Computed values

FePt2Ni [Cmmm]
functional: DFT (PBE)
remark: doubtful: it includes the strain energy of another functional's geometry
formation energy: -0.17 eV atom⁻¹

Sn2SSe3 [P-3m1], ordered P-3m1 structure with 12% unlike-atom pairs
functional: PBEsol+D3(BJ)
remark: doubtful: it relaxed to a cell whose proportions differ from the given one's by over 8%
formation energy: -0.47 eV atom⁻¹

Tl2LiInCl6 [P-3m1], uniaxial strain ε = -1% along [0001]
functional: PET-OMat-S (machine-learned potential)
atomic volume: 28.6 Å3/atom

Sr3Ti2ZrO9 [P4/mmm], at 2 GPa
functional: DFT (PBE)
calculated min. direct gap: 2.100 eV

IrRh [P4/mmm]
functional: DFT (PBE)
electronic DOS in a window of about ±0.4 eV centered on the Fermi energy: 1.220 states/eV per atom
energy difference ΔE with respect to the Pmmm ordered configuration: 0.952 meV atom⁻¹

frohbergite (FeTe2)
functional: AM05
electronic DOS in a window of about ±0.2 eV centered on the Fermi energy: 0.115 states/eV per atom

WMo [R-3m], at 3 GPa
functional: SevenNet-l3i5 (machine-learned potential)
remark: doubtful: it relaxed to a cell whose proportions differ from the given one's by over 8%
atomic volume: 16.2 Å3/atom

InScN2 [R3m]
functional: PET-MAD-S 1.6+D3(BJ) (machine-learned potential)
lowest zone-center optical phonon frequency (negative if imaginary): 106.3 cm^-1

InN [F-43m]
functional: DFT (PBEsol)
remark: without LO-TO splitting
top zone-centre optical mode: 456 cm^-1
observed: InN (F-43m): highest zone-centre phonon 457 cm⁻¹ (film, Raman scattering)

Hf2WTiO8 [Cmmm]
functional: DFT (PBE)
remark: doubtful
electronic DOS in a window of about ±0.4 eV centered on the Fermi energy: 0.509 states/eV per atom

W3MoSe2Te6 [Pm]
functional: PBE+D3(BJ)
d_min(Te–first shell): 2.685 Å
longest Te–neighbour distance in the first coordination sphere: 2.819 Å

Th2Cu [I4/mcm]
functional: SevenNet-0 (machine-learned potential)
formation energy: -0.10 eV atom⁻¹

Fe3Ga3N4Cl4 [Imm2], +1.6% biaxial strain parallel to (001)
functional: DFT (PBEsol)
atomic volume: 14.6 Å3/atom

In2GaP3 [Cm], (001) plane strained biaxially by -1.5%, remaining dimensions unchanged
functional: DFT-LDA
calculated electronic band gap: 0.85 eV

ZnGeN2 [R3m]
functional: DFT-LDA
atomic volume: 11.3 Å3/atom
observed: ZnGeN2 (Pna21): volume 11.40 Å³/atom (diffraction)

In3GaN3As [P3m1], +2% biaxial strain parallel to (11-20)
functional: GFN1-xTB (tight binding)
atomic volume: 18.2 Å3/atom

beta-Li3VO4
functional: RPBE
formation energy: -2.35 eV atom⁻¹

MoVS4 [P-6m2], with the lattice vectors of MoVSe4
functional: DFT (PBE)
remark: doubtful: the average over energy may be far from the value at the Fermi level itself, and can even change the other way
electronic DOS in a window of about ±0.2 eV centered on the Fermi energy: 0.243 states/eV per atom

TaW2Mo [C2/c]
functional: r2SCAN+rVV10
electronic DOS in a window of about ±0.4 eV centered on the Fermi energy: 0.407 states/eV per atom

Ba3Hf3Al2N2 [P-4m2]
functional: DFT (PBE)
unit cell dimension a: 4.814 Å
length of lattice vector c: 10.27 Å
D_calc: 7.184 g/cc
mean NN distance: 2.561 Å

Ni4SiGe3 [Pm]
functional: DFT (r2SCAN)
atomic volume: 12.9 Å3/atom

TiNiSi4 [F222], at 5 GPa
functional: DFT (PBEsol)
longest Si–neighbour distance in the first coordination sphere: 2.649 Å
volumetric change: -3.151 %

ZrGeO4 [P2/c], with the lattice vectors of ZrSiO4
functional: DFT (PBE)
mean NN distance: 1.868 Å
mean bond length between the Ge site and its 6 nearest neighbours: 1.888 Å

GePb2C2 [R3m]
functional: PET-OMAD-S (machine-learned potential)
remark: without LO-TO splitting
top zone-centre optical mode: 707 cm^-1

Pb2HfTiO6 [P4/mmm]
functional: DFT (PBE)
calculated electronic band gap: 2.35 eV

HfZr2SiO8 [P-42m], at 7.5 GPa
functional: CHGNet 0.3.0 (machine-learned potential)
atomic volume: 10.5 Å3/atom

Fe5Co6Pt2Ni [P4mm]
functional: DFT (PBEsol)
atomic volume: 11.5 Å3/atom

L11 NiCu [R-3m], -3.6% biaxial strain in the (0001) plane
functional: DFT (PBEsol)
atomic volume: 10.3 Å3/atom

Li4Br3Cl [Pm-3m]
functional: DFT (r2SCAN)
atomic volume: 19.8 Å3/atom

spinel Mg2GeO4, (110) plane strained biaxially by +2%, remaining dimensions unchanged
functional: DFT-LDA
electron effective mass m*: 0.31 m_0

GaNbO2Se2, two-dimensional (2D) nanosheet
functional: HSE06@PBE
remark: doubtful
VBM depth below vacuum: 6.04 eV

Al3GaO6 [R3]
functional: HSE06@PBE
calculated min. direct gap: 6.731 eV
observed: Al3GaO6 (alloy, R-3c): band gap 7.88 eV (film, XPS energy-loss onset)